Computed values

- In4PNSb2 (#38): SCAN+rVV10 volume 26.5 Å³ per atom
- ZrIr2Pt (P4/mmm): HSE06 energy of formation -1.00 eV per atom
- HfSrO3 (#63), +2% biaxial strain parallel to (001): PBEsol volume 13.9 Å³ per atom
- VReB2 (#38): PET-OMat-S (machine-learned potential) (remark: without LO-TO splitting) top optical phonon 715 cm⁻¹
- VCsS2 (#15), [010] axis strained uniaxially by -3%: SevenNet-l3i5 (machine-learned potential) (remark: without LO-TO splitting) top optical phonon 451 cm⁻¹
- ordered BaZr0.5Ti0.5O3 (#225): r²SCAN+D3(BJ)-ATM highest zone-centre vibration of the computed cell 787.4 cm⁻¹
- WNbTa4 (#12), +0.8% biaxial strain parallel to (010): r2SCAN density of states within about 0.2 eV of the Fermi level 1.113 states/eV per atom, energy relative to the unstrained cell 2.292 meV/atom, mean in-plane stress, positive in tension 2.396 GPa
- VK3S2Se2 (#35): HSE06 theoretical smallest direct gap 2.831 eV
- AuPt4 (#87): PBEsol density of states within about 0.4 eV of the Fermi level 1.262 states/eV per atom
- Zn6Cu2Ag2LuLa (#44), -0.8% biaxial strain parallel to (010): HSEsol density of states within about 0.4 eV of the Fermi level 0.374 states/eV per atom, energy relative to the unstrained cell 1.210 meV/atom, mean in-plane stress, positive in tension -1.428 GPa
- B3As2Sb (#115): PBE0+SOC theoretical band gap 1.84 eV
- NbZrGeS6 (#156): r²SCAN+rVV10 density of states within about 0.2 eV of the Fermi level 0.280 states/eV per atom
- Bi3SbS4O4 (#38): r2SCAN mean distance from Sb to its 4 nearest neighbours 2.202 Å
- Ti3Sn (Pmmn): r²SCAN+D3(BJ)+SOC volume 17.5 Å³ per atom
- AlAuLa (#12): PBEsol volume 24.3 Å³ per atom
- SrPb3O4 (Pm): rVV10 mean electron mass 0.30 electron masses
- L12 Pt3In (Pm-3m), +0.8% biaxial strain in the (111) plane: HSE06 volume 16.2 Å³ per atom [lab value: unstrained Pt3In (Pm-3m): volume = 15.86 Å³/atom (diffraction)]
- BiK3Se4 (#65): HSEsol (remark: without LO-TO splitting) top optical phonon 191 cm⁻¹
- PdCa3As4 (#71), using the Sr3PdAs4 cell parameters: BEEF-vdW density of states within about 0.2 eV of the Fermi level 0.349 states/eV per atom
- BiLi2Rb (#225): r²SCAN+D3(BJ) volume 26.0 Å³ per atom
- Ga2AuLa (#166), -3% biaxial strain parallel to (0001): HSE06 (remark: without LO-TO splitting) top optical phonon 203 cm⁻¹
- Cd6SeTe5 (#25): r2SCAN (remark: without LO-TO splitting) top optical phonon 177 cm⁻¹
- GaZn2LiSe4 (#121): MACE-MPA-0 (machine-learned potential) energy of formation -0.83 eV per atom
- ordered Ba2SnSe0.5S3.5 (#1): HSE06 (remark: doubtful: the cells may differ in a second way, such as a distortion that only some of them made, so their differences needn't come from the stated change) theoretical band gap 3.12 eV